Computed values

compound  space group  case  functional  remark  mean atomic volume [Å3/atom]  observed
CaO  P63/mmc  -  WC  -  13.6  CaO (Fm-3m): volume = 13.91 Å³/atom (diffraction)
half-Heusler BiNiY  -  -  LDA  -  21.0  -
Pd2Rb4AsP3  Pm  -  MACE-MPA-0 (machine-learned potential)  -  30.4  -
thortveitite-type scandium digermanate  C2/m  biaxial ε_∥ = +3%, (100) plane  PBEsol  -  12.7  -
B1 strontium monosulfide  -  under uniaxial strain of -0.8% in the [111] direction  r²SCAN  -  27.5  unstrained SrS (Fm-3m): volume = 27.26 Å³/atom (diffraction)
LuK3Br6  C2/m  -  MACE-MPA-0+D3(BJ) (machine-learned potential)  -  35.8  -
Ga2InAs3  I-4m2  -  PET-OMAD-S (machine-learned potential)  -  24.5  -
CdCu2SiS2Se2  Fmm2  under an applied pressure of 0.5 GPa  mBEEF  -  20.8  -
Ga2InP3  Cmc2_1  biaxial ε_∥ = -2.4%, (100) plane  r²SCAN  -  21.3  -
MoNbS3Se  P3m1  -  rVV10  -  20.0  -
IBr  P21/c  -  r2SCAN+D3(BJ)  doubtful: it relaxed to a cell whose proportions differ from the given one's by over 8%  38.2  -
Ga3BNP3  Cm  -  r²SCAN  -  15.8  -
Ag3Ga  Pm-3m  -  OFR2  -  16.5  -
CuRhTi  C2/c  -  r²SCAN  -  13.8  -
In4PAsSb2  Pmm2  -0.5% biaxial strain in the (001) plane  PET-OMat-S+D3(BJ) (machine-learned potential)  -  30.8  -
tetraarsenic triselenide (As4Se3)  R-3m  under an applied pressure of 1.5 GPa  HSE06+D3(BJ)  -  20.5  -
MgCu2SiSeSTe2  Cm  -  HSE06  -  24.0  -
SrZrAg2  P4/mmm  -  r²SCAN  -  24.2  -
β-plumbous fluoride  -  -  PBEsol0  -  16.9  volume = 18.02 Å³/atom (diffraction)
Sc3SiC  Pm-3m  -  r²SCAN  -  17.3  -
Ga3Pd2  P-3m1  -  optB88-vdW  -  17.2  -
CoAlGe  P4/nmm  -  PET-OMat-S (machine-learned potential)  -  14.3  -
GaB2  P6/mmm  -  r2SCAN+D4  -  9.2  -
Cu2K6IBr3  C2  -  HSE06  -  39.9  -
LaBiSc2O6  R3  -  PBEsol  -  13.3  -
Bi4Ir4TeSe3  R3  -  HSE06  -  21.5  -
CdPd5  P2/m  -  r²SCAN  -  15.5  -
Hf3TaCN3  Immm  -  r2SCAN+SOC  -  11.5  -
Al9Nb2Ta  Fmmm  -  r2SCAN+SOC  -  15.7  -
WTi2C2  Cm  -  r²SCAN  -  11.6  -
In2PAs  R3m  biaxial ε_∥ = +2%, (0001) plane  MS1  -  28.1  -
SnGeSi6  Pmm2  -  vdW-DF2  -  23.7  -